Calculations on monoclinic lanthanum dititanate (crystal structure from r2SCAN with D4 dispersion) with r²SCAN (remark: of the electrons alone, at long wavelengths) yield an optical refractive index of 2.28 and a double refraction of 0.109.

Calculations on clinopyroxene calcium magnesium disilicate with B3LYP (remark: of the electrons alone, at long wavelengths) yield an optical refractive index of 1.66 and a double refraction of 0.0338. When it is measured, the refractive index is 1.695 (powder, white light) and the size of the birefringence is 0.03 (diopside, single crystal, at 589 nm, natural mineral, gamma minus alpha).

Calculations on spinel zinc chromite (cell and ions relaxed in r2SCAN+U) with r2SCAN+U with independent particles and HSE06's gap, at long wavelengths yield an optical refractive index of 2.07 and a double refraction of 0.00480.

With r2SCAN with independent particles and r2SCAN's gap, at 589 nm, we obtain for orthorhombic calcium metatantalate (geometry optimized with r2SCAN) an optical refractive index of 2.25 and a double refraction of 0.124.

With BLYP, we obtain for rock-salt KCl (Fm-3m) (remark: of the electrons alone, at long wavelengths) an optical refractive index of 1.49 and a double refraction of 0.000. When it is measured, the refractive index is 1.49 (at 1064 nm).

With HSE, we obtain for 6H-perovskite Ba₃ZnSb₂O₉ (remark: of the electrons alone, at long wavelengths) an optical refractive index of 1.93 and a double refraction of 0.0318.

Calculations on LiZnPO4 (Cc) with HSEsol (remark: of the electrons alone, at long wavelengths) yield an optical refractive index of 1.58 and a double refraction of 0.00945.

Calculations on LiMnPO4 (Pnma) (on the r2SCAN+U structure) with HSE (remark: on the structure from r²SCAN+U, of the electrons alone, at long wavelengths) yield an optical refractive index of 1.67 and a double refraction of 0.0142. Measurements on LiMnPO4 (Pnma) find a refractive index of 1.673 (at 589 nm, greatest principal value) and a size of the birefringence of 0.01 (lithiophilite, single crystal, at 589 nm).

With r2SCAN+D3, we obtain for BeAlSiO4(OH) (P21/c) (remark: of the electrons alone, at long wavelengths) an optical refractive index of 1.66 and a double refraction of 0.0196. Experimentally, BeAlSiO4(OH) (P21/c) has a refractive index of 1.65 (euclase, at 589 nm, birefringent) and a size of the birefringence of 0.02 (euclase, at 589 nm).

With B3LYP, we obtain for magnesite (magnesium carbonate) (R3̄c) (remark: of the electrons alone, at long wavelengths) an optical refractive index of 1.61 and a double refraction of 0.173. Measurements on it find a refractive index of 1.65 (magnesite, at 589 nm, mean of the principal indices) and a size of the birefringence of 0.191 (magnesite, at 589 nm, uniaxial negative).

Calculations on orthorhombic holmium ferrite with PBE+U (remark: of the electrons alone, at long wavelengths) yield an optical refractive index of 2.50 and a double refraction of 0.0811. In the lab, it shows a size of the birefringence of 0.042 (orthorhombic perovskite, at 633 nm).

With r²SCAN, we obtain for YAG (Y3Al5O12) (Ia-3d) (on the r2SCAN+D4 structure) (remark: of the electrons alone, at long wavelengths) an optical refractive index of 1.84 and a double refraction of 0.000. Experimentally, it has a refractive index of 1.81 (garnet, at 1064 nm).

Calculations on beryllonite (sodium beryllium phosphate) with DFT-LDA (remark: of the electrons alone, at long wavelengths) yield an optical refractive index of 1.61 and a double refraction of 0.0115. Experiment gives NaBePO4 (P21/c) a refractive index of 1.56 (beryllonite, single crystal, at 589 nm, single value for birefringent crystal) and a size of the birefringence of 0.009 (beryllonite, single crystal, at 589 nm).

With PBE+D3, we obtain for orthorhombic YFO (Pnma) (remark: of the electrons alone, at long wavelengths) an optical refractive index of 3.49 and a double refraction of 0.230. In the lab, it shows a size of the birefringence of 0.034 (single crystal, n_a - n_b, light along c, wavelengths 1100-1800 nm; later compensator data somewhat smaller, polarization rotation spectrum).

Calculations on alpha-diantimony tritelluride with revPBE (remark: it relaxed far from the starting structure; of the electrons alone, at long wavelengths) yield an optical refractive index of 4.25 and a double refraction of 3.19. In the lab, Sb2Te3 (R-3m) shows a refractive index of 9 (trigonal).

Calculations on zinc-blende carborundum with revPBE+D3 (remark: of the electrons alone, at long wavelengths) yield an optical refractive index of 2.63 and a double refraction of 0.000. Experiment gives it a refractive index of 2.6446 (β, at 616 nm). Experiment gives SiC (phase not stated) a size of the birefringence of 0.043 (single crystal, at 589 nm).